First-principles data

Formula & Symmetry & Case & Theory & Remark & Result & expt. \\
\hline
marcasite-type ruthenium ditelluride & Pnnm & - & PBEsol & without LO-TO splitting & highest phonon wavenumber at q = 0 (without LO–TO splitting) 246 1/cm & RuTe2 (Pa-3): highest zone-centre phonon = 247 cm⁻¹ (single crystal, 80 K, far-infrared reflectance peak) \\
MAX-phase Ti2CGe & - & +1.5% uniaxial deformation along [0001] & RPBE & doubtful & density of states within about 0.2 eV of the Fermi energy 0.430 states/eV per atom & - \\
HfZrNb2N4 & Cmmm & - & PBEsol & - & crystallographic density Dx 9.614 g/cc; mean nearest-neighbour (NN) spacing 2.216 angstrom; lattice parameter a 6.292 angstrom; lattice parameter b 8.912 angstrom; cell parameter along the c axis 3.151 angstrom; ⟨d⟩ from the Nb site to its 6 NNs 2.227 angstrom & - \\
hexagonal lithium antimonide & P6_3/mmc & - & PBE & - & calculated Eg (direct) 1.812 eV & Li3Sb (Fm-3m): smallest direct gap = 3.1 eV (film, optical) \\
Sn3PbTe4 & Pm-3m & - & PET-OMAD-S (machine-learned potential) & - & cell volume per atom 31.7 Å3/atom & - \\
zinc silicon nitride & P3m1 & +2% (10-10) biaxial strain, out-of-plane dimension fixed & PBEsol & - & hole effective mass (harmonic mean over directions) 0.549 m₀; strain energy 10.06 meV per atom; average in-plane normal stress (+ tensile, − compressive) 8.088 GPa & - \\
MoAg & Pmma & - & r2SCAN & without LO-TO splitting & highest phonon wavenumber at q = 0 (without LO–TO splitting) 204 1/cm & - \\
CaPb3 & Pm-3m & in the LaPb3 lattice & PBEsol & - & density of states within about 0.2 eV of the Fermi energy 0.369 states/eV per atom & - \\